First-principles data

Calculations on InN4Sc2Y [P4mm] (under 5 GPa) with MACE-MPA-0 (machine-learned potential) yield a volume of 12 Å³ per atom.
With DFT (PBE), we obtain for TiTaCSi [R3m] a volume of 14 Å³ per atom.
Calculations on hexagonal diamond silicon [P63/mmc] (-1% equibiaxial strain in (10-10)) with DFT-LDA yield a volume of 19 Å³ per atom. Experimentally, unstrained Si (Fd-3m) has a volume of 20.02 Å³/atom (diffraction).
Calculations on B1 lanthanum monosulfide with DFT (PBEsol) yield a volume of 24 Å³ per atom. Experiment gives LaS (Fm-3m) a volume of 25.08 Å³/atom (diffraction).
With PBE+D3(BJ), we obtain for SSeSn [C2/m] (-1% [010] uniaxial strain) a volume of 24 Å³ per atom.
With PET-OMAD-S (machine-learned potential), we obtain for ordered W0.5Mo0.5Si2 [C2/m] a volume of 13 Å³ per atom.
Calculations on O5TiW [I4mm] with DFT (PBEsol) yield a volume of 17 Å³ per atom.
Calculations on AlCuRu [F-43m] with PET-OMat-S (machine-learned potential) yield a volume of 15 Å³ per atom.